Simulation summary

When Al5GaSbAs5 (Pmm2, no. 25) is calculated with DFT-PBEsol, the directionally averaged hole effective mass (harmonic mean) is 0.220 m_e.

We ran SCAN on dimorphite (As4S3) (Pnma) (+0.5% biaxial strain in the (001) plane) and found that its directionally averaged hole effective mass (harmonic mean) is 1.795 m_e.

We ran r2SCAN+D3(BJ) on PtHfS4 (P1, no. 1) (at 3 gigapascals) and found that its directionally averaged hole effective mass (harmonic mean) is 0.906 m_e.

When CuRb2Cl3 (I4/mmm, no. 139) is calculated with DFT (LDA), the directionally averaged hole effective mass (harmonic mean) is 2.476 m_e.

When 4H-GaSe (+1.5% shear, axes [1-100] and [11-20]) is calculated with rev-vdW-DF2, the directionally averaged hole effective mass (harmonic mean) is 0.193 m_e, the strain energy per atom is 0.591 meV atom⁻¹ and the shear stress is 0.507 GPa. When GaSe (P63mc) is measured, the hole mass is 1.33 m_e (film, 2 layers, in the basal plane, room-temperature ARPES).

We ran r2SCAN+D3(BJ) on C6H6N2OSe2 (P21) (on the lattice of C6H6N2OS2) and found that its directionally averaged hole effective mass (harmonic mean) is 1.970 m_e.

When Mg3SSe2 (Immm, no. 71) is calculated with DFT-PBEsol, the directionally averaged hole effective mass (harmonic mean) is 0.675 m_e and the median photon energy of the optical transitions is 5.760 eV.

We ran DFT-r2SCAN on CrCsTe2 (R3m, no. 160) (under biaxial strain of -0.5% in the (0001) plane) and found that its directionally averaged hole effective mass (harmonic mean) is 0.681 m_e, its highest spin moment of any atom is 3.392 Bohr magnetons, its strain energy per atom is 0.389 meV atom⁻¹ and its average in-plane normal stress (+ tensile, − compressive) is -0.353 GPa.

We ran DFT-r2SCAN on pyrochlore Sn2Bi2O7 (under biaxial strain of +2% in the (110) plane) (remark: doubtful) and found that its directionally averaged hole effective mass (harmonic mean) is 3.095 m_e.

We ran DFT-PBEsol on Zn2K2STeSe (Cm, no. 8) (remark: doubtful) and found that its directionally averaged hole effective mass (harmonic mean) is 0.468 m_e.

We ran DFT (LDA) on ScGaAlN3 (P3m1) and found that its directionally averaged hole effective mass (harmonic mean) is 0.689 m_e.

When Zn3Cd2Se3Te2 (Cm, no. 8) is calculated with DFT-PBEsol, the directionally averaged hole effective mass (harmonic mean) is 0.171 m_e.

We ran rVV10 on Si6H16O4P2 (P-1, no. 2) (remark: doubtful) and found that its directionally averaged hole effective mass (harmonic mean) is 1.921 m_e.

When C4H6Cl10Si4 (P-1, no. 2) (at 4 gigapascals) is calculated with r2SCAN+rVV10, the directionally averaged hole effective mass (harmonic mean) is 1.680 m_e.

When Cl (Pbca, no. 61) is calculated with rVV10 (remark: doubtful: it relaxed to a cell whose proportions differ from the given one's by over 8%), the directionally averaged hole effective mass (harmonic mean) is 2.025 m_e.

When CdTl2MgF6 (P4/mmm, no. 123) (at 3 gigapascals) is calculated with DFT (LDA) (remark: doubtful), the directionally averaged hole effective mass (harmonic mean) is 0.869 m_e.

We ran DFT-PBEsol on MoCa2O5 (C2, no. 5) (remark: doubtful) and found that its directionally averaged hole effective mass (harmonic mean) is 2.358 m_e.

We ran DFT-r2SCAN on FeLa2LiO6 (R-3, no. 148) (under uniaxial strain of -1.5% in the [0001] direction) (remark: not the ground state) and found that its directionally averaged hole effective mass (harmonic mean) is 1.325 m_e, its highest spin moment of any atom is 2.454 Bohr magnetons, its strain energy per atom is 1.816 meV atom⁻¹ and its uniaxial stress σ (positive in tension) is -3.467 GPa.

We ran DFT (LDA) on C6H3F3 (C2/c, no. 15) (at 2 gigapascals) (remark: doubtful) and found that its directionally averaged hole effective mass (harmonic mean) is 3.617 m_e.

We ran DFT-PBEsol on InCrGaF6 (C2) (remark: doubtful) and found that its directionally averaged hole effective mass (harmonic mean) is 8.094 m_e.

We ran r2SCAN+D3(BJ)-ATM on C13H10N4Se5 (C2) and found that its directionally averaged hole effective mass (harmonic mean) is 1.212 m_e.

We ran WC on AlGaPAs (P3m1, no. 156) (ε_biax = +3% in the (0001) plane, all other strains zero) and found that its directionally averaged hole effective mass (harmonic mean) is 0.180 m_e, its strain energy per atom is 22.24 meV atom⁻¹ and its average in-plane normal stress (+ tensile, − compressive) is 5.093 GPa.

When MgCu2SiSSe3 (Cm) (-0.8% biaxial strain in the (001) plane) is calculated with SCAN+rVV10, the directionally averaged hole effective mass (harmonic mean) is 0.518 m_e.

When BiMgNaI6 (P312, no. 149) is calculated with AM05 (remark: doubtful), the directionally averaged hole effective mass (harmonic mean) is 1.217 m_e.

When BaSiO3 (P212121, no. 19) (at 6 gigapascals) is calculated with DFT-r2SCAN, the directionally averaged hole effective mass (harmonic mean) is 4.010 m_e.

When C8H12O4 (P-1, no. 2) is calculated with r2SCAN+D3(BJ)-ATM (remark: doubtful), the directionally averaged hole effective mass (harmonic mean) is 2.495 m_e.

When AlCuS2 (P42/m, no. 84) (same cell size and shape as CuAlSe2) is calculated with HLE17 (remark: doubtful), the directionally averaged hole effective mass (harmonic mean) is 1.753 m_e. In experiments on unstrained AlCuS2 (I-42d), the hole mass is 1.1 m_e (single crystal, heavy holes, topmost valence band V1, from exciton translation mass 1.0-1.3, exciton reflectivity analysis).

When Mg2K3F7 (I4/mmm, no. 139) is calculated with HLE17 (remark: doubtful), the directionally averaged hole effective mass (harmonic mean) is 4.550 m_e.

When chalcopyrite MgSiP2 (I-42d) (+1% uniaxial strain along [100]) is calculated with DFT-r2SCAN, the directionally averaged hole effective mass (harmonic mean) is 0.367 m_e, the median photon energy of the optical transitions is 5.002 eV, the strain energy per atom is 0.525 meV atom⁻¹ and the uniaxial stress σ (positive in tension) is 0.821 GPa.

When SnCd2Pb2Se5 (R3m, no. 160) (R3m site ordering, fraction of unlike pairs = 12%) is calculated with DFT-PBEsol (remark: doubtful: the gap is so narrow that the bands may be inverted), the directionally averaged hole effective mass (harmonic mean) is 0.364 m_e.

When Zr3PbBa2O9 (C2, no. 5) (under biaxial strain of +2.4% in the (100) plane) is calculated with DFT-PBEsol (remark: doubtful), the directionally averaged hole effective mass (harmonic mean) is 1.107 m_e.

When Ge8H26Al2N4 (P-1, no. 2) is calculated with mBEEF, the directionally averaged hole effective mass (harmonic mean) is 2.790 m_e.